First-principles data

YSc₂ZrSb₂ (I4mm, No. 107) by PBEsol -> volume 23 A^3/atom
Hg₄Zn₁₂SeS₁₅ (Cm, No. 8) by PBEsol -> calculated widest gap in the density of states around EF 1.076 eV, calculated energy separation between the highest filled and lowest empty states 1.076 eV
SrCo₆S₈ (R-3, No. 148), v_S (q = 0) defect (4-fold site), 30-atom cell by r2SCAN -> average displacement of first-nearest-neighbor atoms away from the defect site 0.169 Å, maximum host-atom displacement Δr_max 0.391 Å
CuS2 (R-3m), (11-20) surface, 12.7 Å film by SOGGA -> calculated band gap Eg 0.0 eV [experimental value: bulk CuS2 (Pa-3): band gap 0 eV (a metal, no gap)]
NaAg2Cl3 (I4/mmm) by r2SCAN -> volume 22 A^3/atom
Pd5Ag2Bi (C2/m) by LDA -> density of states within about 0.4 eV of the Fermi energy 0.459 states/eV per atom
RbTaSBr₄ (C2, No. 5), v_Br (q = 0) defect (3-fold site), 28-atom cell by HSE06+D3(BJ) -> calculated widest gap in the density of states around EF 2.088 eV, calculated energy separation between the highest filled and lowest empty states 0.636 eV, total spin magnetic moment of the cell 1 μB, maximum local spin moment 0.416 μB
Nb₃TaC₃ (Cmcm, No. 63) by r2SCAN -> crystallographic density Dx 9.401 g/cm^3, mean distance to the closest neighbouring atom 2.174 Å, lattice parameter a 8.909 Å, lattice constant b 8.783 Å, lattice constant c 4.476 Å, mean nearest-neighbour (NN) distance of niobium for a coordination number of 5 2.214 Å
SrRh₅P₂ (Immm, No. 71) by PBEsol -> Debye temperature (elastic) 378.0 K
Ba₂Pd₃AuSn₄ (P-4m2, No. 115), Bᵢ (q = 0) defect, 30-atom cell by PBEsol -> density of states within about 0.4 eV of the Fermi energy 0.509 states/eV per atom
PdCuIn₄ (I422, No. 97), Nᵢ (q = 0) defect, 24-atom cell, from the pure elements by WC (remark: doubtful: it includes the strain energy of another functional's geometry) -> formation energy 0.8 eV
InBiTe₂(11-20) slab (R3m, No. 160), 11.0 Å film by r2SCAN+SOC -> calculated smallest valence-to-conduction band gap at the same k-point 0.437 eV